Crystal; Symmetry; Case; Functional; Remark; Result; observed
Ba2 Nb1 O6 Sn1; P4/mmm; -; SevenNet-0 (machine-learned potential); -; elastic stiffness coefficient c44 64.77 GPa; -
LaGaAlSb3; P3m1; -; PET-MAD-S 1.6 (machine-learned potential); -; elastic stiffness coefficient c44 11.87 GPa; -
B1 C1 Mo4 P2; P-3m1; -; SevenNet-0 (machine-learned potential); -; "elastic stiffness coefficient c44 85.06 GPa; ν (Hill average) 0.399; polycrystalline longitudinal elastic wave velocity vl 6.908 km s⁻¹; polycrystalline transverse sound velocity 2.829 km s⁻¹; θD from elastic constants 406.9 K"; -
ordered InP0.25As0.75; R3m; -; GGA-PBE; doubtful; "elastic stiffness coefficient c44 22.78 GPa; ν (Hill average) 0.289; estimated Vickers hardness (empirical correlation) 3.763 GPa; polycrystalline longitudinal elastic wave velocity vl 4.038 km s⁻¹; polycrystalline transverse sound velocity 2.200 km s⁻¹; θD from elastic constants 238.3 K"; -
ordered In0.8Ga0.2P; R3m; -; MACE-MPA-0 (machine-learned potential); -; elastic stiffness coefficient c44 26.32 GPa; -
Cd6 S1 Te5; P-4m2; -; Stillinger-Weber (force field); -; "elastic stiffness coefficient c44 25.79 GPa; ν (Hill average) 0.291; polycrystalline longitudinal elastic wave velocity vl 3.598 km s⁻¹; polycrystalline transverse sound velocity 1.953 km s⁻¹; θD from elastic constants 203.6 K"; -
Cd6 S5 Se1; P3m1; -; PET-MAD-S 1.6 (machine-learned potential); -; "elastic stiffness coefficient c44 13.02 GPa; ν (Hill average) 0.381; polycrystalline longitudinal elastic wave velocity vl 4.031 km s⁻¹; polycrystalline transverse sound velocity 1.768 km s⁻¹; θD from elastic constants 200.9 K"; -
ordered Mg0.5Zn0.5SnO3; R3; -; MACE-MPA-0 (machine-learned potential); -; "elastic stiffness coefficient c44 75.54 GPa; ν (Hill average) 0.297; polycrystalline longitudinal elastic wave velocity vl 6.693 km s⁻¹; polycrystalline transverse sound velocity 3.597 km s⁻¹; θD from elastic constants 528.0 K"; -
ordered CdSe0.5Te0.5; P4/mmm; at 1.5 GPa; PET-OMat-S (machine-learned potential); -; "elastic stiffness coefficient c44 20.70 GPa; ν (Hill average) 0.303; polycrystalline longitudinal elastic wave velocity vl 3.656 km s⁻¹; polycrystalline transverse sound velocity 1.944 km s⁻¹; θD from elastic constants 219.2 K"; -
ordered In0.5Ga0.5S; R3m; -; PET-MAD-S 1.6+D3(BJ) (machine-learned potential); -; elastic stiffness coefficient c44 11.95 GPa; -
Ag2 In1 Ni1; P3m1; -; PET-OMat-S (machine-learned potential); -; "elastic stiffness coefficient c44 37.01 GPa; ν (Hill average) 0.355; polycrystalline longitudinal elastic wave velocity vl 3.541 km s⁻¹; polycrystalline transverse sound velocity 1.680 km s⁻¹; θD from elastic constants 216.4 K"; -
Bi1 O3 Ru1; R3c; -; SevenNet-l3i5 (machine-learned potential); -; "elastic stiffness coefficient c44 54.86 GPa; ν (Hill average) 0.369; polycrystalline longitudinal elastic wave velocity vl 4.537 km s⁻¹; polycrystalline transverse sound velocity 2.066 km s⁻¹; θD from elastic constants 296.3 K"; -
Ga1 Sb1; P63mc; on the lattice of InSb; MACE-MPA-0 (machine-learned potential); -; "elastic stiffness coefficient c44 18.50 GPa; ν (Hill average) 0.014; polycrystalline longitudinal elastic wave velocity vl 2.985 km s⁻¹; polycrystalline transverse sound velocity 2.096 km s⁻¹; θD from elastic constants 204.9 K"; "unstrained Ga1 Sb1 (F-43m): longitudinal speed of sound = 4.26 km/s (298 K), transverse speed of sound = 2.52 km/s, Debye temperature = 266 K; unstrained Ga1 Sb1 (sphalerite, F-43m): Poisson's ratio = 0.3"
FePt2Ni; P3m1; -; EAM (force field); -; "elastic stiffness coefficient c44 54.54 GPa; ν (Hill average) 0.375; polycrystalline longitudinal elastic wave velocity vl 4.077 km s⁻¹; polycrystalline transverse sound velocity 1.821 km s⁻¹; θD from elastic constants 260.7 K"; -
wurtzite MgO; -; on the lattice of ZnO; PET-MAD-S 1.6 (machine-learned potential); -; "elastic stiffness coefficient c44 50.97 GPa; ν (Hill average) 0.317; polycrystalline longitudinal elastic wave velocity vl 8.255 km s⁻¹; polycrystalline transverse sound velocity 4.276 km s⁻¹; θD from elastic constants 625.9 K"; "unstrained MgO (Fm-3m): Poisson's ratio = 0.173 (isotropic-solid value), longitudinal speed of sound = 9.692 km/s; unstrained MgO (periclase, Fm-3m): Debye temperature = 946 K (single crystal); unstrained MgO (rock salt, Fm-3m): transverse speed of sound = 6.039 km/s (293 K, Hill average of single-crystal constants, resonance)"
Hg2 Mg1 S1 Te2; P3m1; -; r²SCAN; -; "elastic stiffness coefficient c44 12.14 GPa; ν (Hill average) 0.361; polycrystalline longitudinal elastic wave velocity vl 3.112 km s⁻¹; polycrystalline transverse sound velocity 1.450 km s⁻¹; θD from elastic constants 154.0 K"; -
Cd1 O3 Zr1; R3c; -; MACE-MPA-0 (machine-learned potential); -; elastic stiffness coefficient c44 59.96 GPa; -
Cd1 N2 V1; R-3m; -; MACE-MPA-0 (machine-learned potential); -; "elastic stiffness coefficient c44 24.86 GPa; ν (Hill average) 0.380; polycrystalline longitudinal elastic wave velocity vl 5.698 km s⁻¹; polycrystalline transverse sound velocity 2.511 km s⁻¹; θD from elastic constants 379.5 K"; -
Al1 As2 In5 P4; P3m1; -; MACE-MPA-0 (machine-learned potential); -; "elastic stiffness coefficient c44 24.28 GPa; ν (Hill average) 0.313; estimated Vickers hardness (empirical correlation) 4.095 GPa; polycrystalline longitudinal elastic wave velocity vl 4.672 km s⁻¹; polycrystalline transverse sound velocity 2.438 km s⁻¹; θD from elastic constants 272.3 K"; -
ordered In0.2Ga0.8P0.4As0.6; R3m; -; PET-MAD-S 1.6 (machine-learned potential); -; elastic stiffness coefficient c44 34.47 GPa; -
CrFeHgZn; P4mm; -; SevenNet-0 (machine-learned potential); not the ground state; "elastic stiffness coefficient c44 47.87 GPa; ν (Hill average) 0.377"; -
fcc Au; -; -; GGA-PBE; -; "elastic stiffness coefficient c44 57.23 GPa; ν (Hill average) 0.405; polycrystalline longitudinal elastic wave velocity vl 3.409 km s⁻¹; polycrystalline transverse sound velocity 1.361 km s⁻¹; θD from elastic constants 175.5 K"; C44 = 42 GPa (fcc), Poisson's ratio = 0.44 (fcc), longitudinal speed of sound = 3.24 km/s (polycrystal, 295 K), transverse speed of sound = 1.2 km/s (approximate), Debye temperature = 165 K (compiled low-temperature limit)
Co3 Ge2 Si1 Ti3; P-6; -; SevenNet-0 (machine-learned potential); -; elastic stiffness coefficient c44 65.51 GPa; -
zincblende CuCl; -; -; LDA; -; "elastic stiffness coefficient c44 14.00 GPa; ν (Hill average) 0.456; polycrystalline longitudinal elastic wave velocity vl 4.439 km s⁻¹; polycrystalline transverse sound velocity 1.258 km s⁻¹; θD from elastic constants 163.4 K"; C44 = 13.6 GPa (single crystal, 300 K), Poisson's ratio = 0.396 (zincblende, Hill average from single-crystal stiffnesses, ultrasonic pulse), longitudinal speed of sound = 3.512 km/s (zincblende, Hill average from single-crystal stiffnesses, ultrasonic pulse), transverse speed of sound = 1.456 km/s (zincblende, Hill average from single-crystal stiffnesses, ultrasonic pulse), Debye temperature = 179 K